LiIn(IO3)4 (P-1): theory against experiment

### Band gap
| source | value | notes |
|---|---|---|
| HSE06+D3 | 4.79 eV | calculated |
| HSE06 hybrid DFT | 4.67 eV | calculated |
| optB88-vdW | 3.26 eV | calculated |
| rVV10 | 2.99 eV | calculated |
| r2SCAN+D3(BJ) | 3.80 eV | calculated |
| GAM | 3.50 eV | calculated |
| r2SCAN+rVV10 | 3.76 eV | calculated |
| GW (G₀W₀@r2SCAN) | 5.28 eV | calculated |
| r2SCAN+D3(BJ)-ATM | 3.80 eV | calculated |
| experiment | 4.27 eV | optical diffuse reflectance |